[PBEsol+DMFT] orthorhombic ZrFeS₂ (#51) (remark: not the ground state): calculated band gap = 0.00 eV
[PBEsol+SOC] tetragonal CoLa₂C₂ (#139): calculated band gap = 0.00 eV
[DFT (r2SCAN)] tetragonal Pt₂Pd₃Cu (#123), +0.8% uniaxial deformation along [100]: calculated band gap = 0.00 eV
[DD-r2SCANH] monoclinic RbAlP (#12), +1.6% uniaxial deformation along [010]: calculated band gap = 1.34 eV
[DFT (PBEsol)] rhombohedral Mg₂IrZnO₆ (#146), +4.5% shear deformation between [11-20] and [0001]: calculated band gap = 0.00 eV
[HISS] NpI₃, sheet: calculated band gap = 2.77 eV
[HISS] monoclinic Mo₂TaNbAs₆ (#8), at 12 GPa: calculated band gap = 0.00 eV
[BLYP] Fe2Co3In (C2/m): calculated band gap = 0.00 eV
[revTPSS] trigonal HfZrTiSe₆ (#149), (0001) plane strained biaxially by +1.5%: calculated band gap = 0.27 eV
[PBEsol+SOC] cubic Ti₂CoMg (#216): calculated band gap = 0.00 eV
[r2SCAN0] H4MnAs3NS6 (R3), +0.75% biaxial strain in the (0001) plane: calculated band gap = 3.96 eV [observed: unstrained H4MnAs3NS6 (R3): band gap = 2.08 eV (optical absorption edge)]
[hybrid DFT (HSE06)] cubic Ba₂CrNbO₆ (#225), -0.8% uniaxial deformation along [111] (remark: not the ground state): calculated band gap = 3.23 eV
[LAK] tetragonal ZnY₂Pd₃ (#123), (001) plane strained biaxially by +1%: calculated band gap = 0.00 eV
[DFT (PBEsol)] orthorhombic TaNbNi₂Si₂ (#31): calculated band gap = 0.00 eV
[HSE06+D3(BJ)] monoclinic C₆BrI₂N₃O₆ (#5): calculated band gap = 3.07 eV
[DFT (r2SCAN)] tetragonal AgIn₈ (#139), at 4 GPa: calculated band gap = 0.00 eV
[evGW@r2SCAN] tetragonal AgNaIn₂Te₄ (#121): calculated band gap = 1.26 eV
[hybrid DFT (HSE06)] Pb4SSe2Te (Cccm): calculated band gap = 0.64 eV
[DD-RSH-CAM] monoclinic Sr₅CaO₆ (#12), (010) plane strained biaxially by -3%: calculated band gap = 6.13 eV
[rev-vdW-DF2] orthorhombic PbCO₃ (#59): calculated band gap = 3.14 eV [observed: PbCO3 (Pnma): band gap = 4.4 eV]
[hybrid DFT (HSE06)] ludlockite PbFe₄As₁₀O₂₂, (001) plane strained biaxially by +1% (remark: not the ground state): calculated band gap = 2.44 eV
[hybrid DFT (HSE06)] Ba4Pt2AuZn (P-6m2), +2.4% biaxial strain in the (11-20) plane, other dimensions held: calculated band gap = 0.00 eV
[DFT (PBEsol)] monoclinic Ti₅W₃C₂N₂ (#5): calculated band gap = 0.00 eV
[HSEsol] triclinic C₆H₁₂O₂ (#2): calculated band gap = 7.13 eV